First-principles data

- trigonal barium strontium tantalum oxide (Ba3SrTa2O9) [P-3m1, No. 164], +2% equibiaxial strain in (11-20), other strain components zero: HSE06@PBE computed smallest valence-to-conduction band gap at the same k-point 5.258 eV
- cubic Na2MoO4, (111) biaxial strain, ε = +0.75%: PBE0@PBE computed smallest valence-to-conduction band gap at the same k-point 6.921 eV [lab value: unstrained Na2MoO4 (Fd-3m): optical gap = 4.57 eV (absorption edge from [F(R)hv]^2 plot, UV-Vis diffuse reflectance)]
- trigonal W3MoS5Se3 [P3m1, No. 156]: r2SCAN computed smallest valence-to-conduction band gap at the same k-point 1.280 eV
- orthorhombic TiSi3O8 [Fmm2, No. 42], fixed GeSi3O8 cell: r2SCAN computed smallest valence-to-conduction band gap at the same k-point 4.982 eV
- hexagonal sodium niobium selenide (NaNbSe2) [P6_3/mmc, No. 194]: r2SCAN computed smallest valence-to-conduction band gap at the same k-point 1.258 eV
- rhombohedral scandium aluminum gallium nitride (ScAlGa2N4) [R3m, No. 160], (0001) biaxial strain, ε = +1.6%: PW91 computed smallest valence-to-conduction band gap at the same k-point 2.023 eV
- monoclinic scandium indium yttrium nitride (Sc4In3YN8) [Pm, No. 6]: HSE06 computed smallest valence-to-conduction band gap at the same k-point 2.091 eV
- hexagonal In2SeS [P-6m2, No. 187], uniaxial strain ∥ [11-20]: -1%: PBE+D3(BJ) computed smallest valence-to-conduction band gap at the same k-point 0.571 eV
- cubic lanthanum cadmium sulfide (La2CdS4) [Fd-3m, No. 227]: HSE06 computed smallest valence-to-conduction band gap at the same k-point 2.026 eV [lab value: La2CdS4 (alloy, I-43d): band gap = 2.6 eV (300 K, optical)]
- cubic CsRbTeI6 [F-43m, No. 216]: PBEsol computed smallest valence-to-conduction band gap at the same k-point 1.497 eV
- tin oxide (SnO2), 2D form: r2SCAN computed smallest valence-to-conduction band gap at the same k-point 3.979 eV
- tetragonal strontium hafnium tin oxide (Sr2HfSnO6) [P4/mmm, No. 123]: RPBE computed smallest valence-to-conduction band gap at the same k-point 3.738 eV
- rhombohedral yttrium aluminum oxide (YAlO3) [R32, No. 155], uniaxial strain ∥ [1-100]: +1.2%: HSE06 computed smallest valence-to-conduction band gap at the same k-point 5.937 eV
- tetragonal RbNaHI [P4mm, No. 99]: GW (G₀W₀@LDA) computed smallest valence-to-conduction band gap at the same k-point 5.641 eV
- trigonal Pb3Zn3S5Se [P3m1, No. 156], fixed Hg3Zn3S5Se cell: PBEsol computed smallest valence-to-conduction band gap at the same k-point 1.071 eV
- monoclinic copper indium fluoride (CuInF4) [C2/m, No. 12], -2.4% equibiaxial strain in (001), other strain components zero: PBEsol (remark: doubtful: the gap is so narrow that the bands may be crossed or inverted) computed smallest valence-to-conduction band gap at the same k-point 0.128 eV